Within DFT-r2SCAN, Na4GaAl2Ge3O12Br [Cc] is found to have an atomic volume of 16.5 A^3/atom.
Within DFT-r2SCAN, Lu3Al5O12 [Ia-3d] is found to have an atomic volume of 10.5 A^3/atom.
Within DFT-HSE06, Bi4O7 [P-1] is found to have an atomic volume of 15.7 A^3/atom. Measurements on Bi4O7 (P-1) find a volume of 15.47 Å³/atom (diffraction).
BeZnSn2As4 [I-4] was studied in DFT-r2SCAN, where its atomic volume equals 23.7 A^3/atom.
Within r²SCAN+U, NiTeO4 [P2_1/c] is found to have an atomic volume of 11.0 A^3/atom.
Within DFT-r2SCAN, YTiO3F [C2/m] is found to have an atomic volume of 13.6 A^3/atom.
Within DFT-r2SCAN, orthorhombic Bi2SiO5 [Cmc2_1] is found to have an atomic volume of 14.0 A^3/atom.
Within DFT-r2SCAN, Ca6MgAg2 [Immm] is found to have an atomic volume of 32.9 A^3/atom.
Within DFT-r2SCAN, LiSc4Al3 [Im-3m] is found to have an atomic volume of 19.6 A^3/atom.
Na4NiO4 [P-1] was studied in r²SCAN+U, where its atomic volume equals 12.9 A^3/atom.
Within DFT-r2SCAN, Ti2SnN [P6_3/mmc] is found to have an atomic volume of 14.5 A^3/atom.
Within r²SCAN+rVV10, Rh2O3(II)-type Al2O3 is found to have an atomic volume of 8.3 A^3/atom. In experiments on Al2O3 (R-3c), the volume is 8.49 Å³/atom (298 K, diffraction).